Sr2ScTaO6 in Amm2, +1.8% [001]/[100] shear strain
functional: DFT (PBEsol)
remark: doubtful: the cell may not be fully relaxed
avg. NN distance rNN: 2.120 Å
shortest Ta–neighbor distance in the first coordination shell: 1.943 Å
maximum first-shell Ta–neighbour separation r_max: 2.043 Å

MoO3, 2D sheet, uniaxial strain of +1% in the sheet plane, transverse to the shortest primitive vector
functional: r2SCAN meta-GGA
electron affinity: 6.58 eV

Ni2In3 in P-3m1
functional: DFT (PBEsol)
electronic DOS in a window of about ±0.2 eV centered on the Fermi energy: 0.352 states/eV per atom

wurtzite SiGe in P63mc, -4.5% uniaxial strain along [11-20]
functional: Tersoff (force field)
lowest q = 0 optical phonon frequency ν_opt (minus sign if imaginary): 126.2 cm^-1

BaAg2ZrTe4 in Cmm2, +3% [100] uniaxial strain
functional: r2SCAN meta-GGA
remark: without LO-TO splitting
ω_max(Γ): 231 cm^-1

Pb2AsVO6 in Pmm2
functional: DFT (PBE)
electronic DOS in a window of about ±0.2 eV centered on the Fermi energy: 0.227 states/eV per atom
spin polarisation in the vicinity of the Fermi level: 70.64 %
largest local magnetic moment (spin contribution): 0.306 Bohr magnetons

3C-SiC in F-43m, -2.4% uniaxial strain along [001]
functional: HSE06@PBE
calculated energy gap: 1.92 eV
lab value: unstrained SiC (3C, F-43m): band gap = 2.2 eV (298 K)

Sr2ZrPbO6 in Amm2, keeping the Sr2ZrTiO6 lattice
functional: PBE0
calculated energy gap: 3.63 eV

InGa4AlP6 in P3m1
functional: PET-OMAD-S (machine-learned potential)
volume per atom: 21.0 Å³/atom

MoReSe4, 2D sheet
functional: rev-vdW-DF2
work function Φ: 4.52 eV

beta-MnO2
functional: DFT (PBE)
electronic DOS in a window of about ±0.2 eV centered on the Fermi energy: 0.194 states/eV per atom
largest local magnetic moment (spin contribution): 2.212 Bohr magnetons
lab value: ordered moment = 2.34 μB (for Mn)

Ni3Al4 in C2/m
functional: PW91
electronic DOS in a window of about ±0.2 eV centered on the Fermi energy: 0.505 states/eV per atom